Calculations on TiUCsTe5 (Pmma, orthorhombic) (biaxial ε_∥ = +2.4%, (001) plane) with PBEsol+SOC yield a magnetic moment per atom of 0.20 μ_B/atom.
In the lab, FeBiO3 (perovskite) shows a saturation moment per atom of 0.01 μB (in a saturating field, 5 K, weak ferromagnetism of canted antiferromagnet, epitaxial film, SQUID magnetometry). Calculations on rhombohedral FeBiO3 (shear strain of +1.8% between the [1-100] and [11-20] directions) with r2SCAN0 yield a magnetic moment per atom of 0.00 μ_B/atom.
When CoMn2Ge (F-43m) is measured, the saturation moment per atom is 0.7475 μB (polycrystal, 5 K, SQUID). With DFT-r2SCAN, we obtain for CoMn2Ge (F-43m, cubic) (remark: doubtful: the run may have ended in a false, metastable or unconverged electronic or spin state) a magnetic moment per atom of 2.24 μ_B/atom.
With HSE03, we obtain for ZrNi4Sb (F-43m) (-1.2% biaxial strain in the (001) plane) a magnetic moment per atom of 0.20 μ_B/atom.
Calculations on Al5Ni2RuCo2 (P4mm, tetragonal) ([001] axis strained uniaxially by -3%) with DFT (LDA) yield a magnetic moment per atom of 0.01 μ_B/atom.
Calculations on Sr2Rh4NiBi3 (P-4m2) with DFT-r2SCAN yield a magnetic moment per atom of 0.11 μ_B/atom.
Calculations on CuAlCo2 (P4mm, tetragonal) with DFT-PBEsol yield a magnetic moment per atom of 0.64 μ_B/atom.
With DFT-PBEsol, we obtain for NiPt2Y (P4/mmm, tetragonal) a magnetic moment per atom of 0.08 μ_B/atom.